Calculated properties

| crystal | symmetry | case | functional | volume per atom [Å³/atom] | measured |
|---|---|---|---|---|---|
| As2 Li1 Sn2 | R-3m | - | r²SCAN | 23.9 | - |
| In2 Mg1 O6 Ti1 | Pmmn | - | r2SCAN+U | 11.9 | - |
| ZnSc2S4 | Fd-3m | - | r2SCAN+D3 | 20.3 | - |
| manganese chloride | I-42d | - | r2SCAN+U+rVV10 | 26.2 | - |
| Cl6 La1 Y1 | P2_1/m | - | r²SCAN | 25.4 | - |
| KAuPb | P63/mmc | - | HSE06 | 31.6 | - |
| KSnP | P63mc | - | r2SCAN+rVV10 | 29.0 | - |
| Au1 Cs2 S4 Ta1 | Fddd | - | HSEsol | 31.7 | - |
| Hg1 O5 Sr4 | C2 | - | r²SCAN | 17.3 | - |
| Ac1 Cl4 Cs1 | I4_1/amd | spin-paired calculation | PBE | 34.7 | - |
| Cs2 Cu3 F12 Zr1 | R-3m | - | r²SCAN | 16.8 | volume 16.79 Å³/atom (292 K, diffraction) |
| L12 LaPb3 | Pm-3m | - | BEEF-vdW | 31.7 | volume 30.16 Å³/atom (diffraction) |